* AuClSe (No. 2): optPBE-vdW V/N 28.3 Å³ per atom
* C$_{3}$Ta$_{2}$Ti$_{2}$ (No. 12): HSE V/N 11.9 Å³ per atom
* Cd3S2Se (Cmc21): GGA-PBEsol V/N 25.8 Å³ per atom
* GaIn$_{3}$P$_{2}$Sb$_{2}$ (No. 160), biaxially strained by +2.4% in the (0001) plane: r²SCAN V/N 29.8 Å³ per atom
* 2H-stannic sulfide, uniaxial strain ε = -3% along [1$\bar{1}$00]: rev-vdW-DF2 V/N 22.7 Å³ per atom
* TaPd2Cu (I4/mmm): r2SCAN+SOC V/N 14.5 Å³ per atom
* Cu$_{4}$Mo (No. 87): HSE V/N 12.6 Å³ per atom
* MgHgO2 (R-3m), -1% uniaxial strain along [1-100]: GGA-PBEsol V/N 13.3 Å³ per atom
* KMg$_{4}$Sb$_{3}$ (No. 123): MACE-MPA-0 (machine-learned potential) V/N 31.0 Å³ per atom
* ReB2-type ruthenium diboride (No. 194), uniaxial strain ε = +2% along [0001]: PET-OMAD-S (machine-learned potential) V/N 8.8 Å³ per atom [lab value: unstrained RuB2 (Pmmn): volume = 8.97 Å³/atom (diffraction)]
* AlCo$_{2}$Si (No. 225): HISS V/N 10.7 Å³ per atom
* CaSbSr (No. 139), at a pressure of 4 GPa: vdW-DF-C09 V/N 30.3 Å³ per atom
* LuN$_{2}$OTa (No. 42): HSE V/N 12.2 Å³ per atom
* Ba$_{3}$WO$_{6}$ (tribarium tungstate) (No. 12): PET-OMat-S (machine-learned potential) V/N 17.7 Å³ per atom
* STeZn$_{2}$ (No. 156): GGA-PBEsol V/N 23.4 Å³ per atom
* Sb2S2Te (R-3m): rev-vdW-DF2 V/N 26.9 Å³ per atom
* AgCuCdSiTe4 (I-4): DFT-LDA V/N 28.1 Å³ per atom
* AgLiS$_{4}$Sc$_{2}$ (No. 82): r2SCAN+D3(BJ)-ATM V/N 23.1 Å³ per atom
* orthorhombic mercury monoxide: DFT-LDA (remark: doubtful: it relaxed to a cell whose proportions differ from the given one's by over 8%) V/N 14.3 Å³ per atom [lab value: volume = 16.07 Å³/atom (diffraction)]
* L12 Pd$_{3}$Pt: MS-B86bl V/N 14.7 Å³ per atom
* C$_{2}$SV$_{4}$Zn (No. 187): HSE V/N 11.3 Å³ per atom
* Ba2Ca2Sb2O (I4/mmm): GGA-PBEsol V/N 29.4 Å³ per atom
* YCr2GeSi (I4mm): HSE12s (remark: not the ground state; doubtful) V/N 18.4 Å³ per atom
* Al$_{2}$CuHf (No. 12): r²SCAN V/N 15.8 Å³ per atom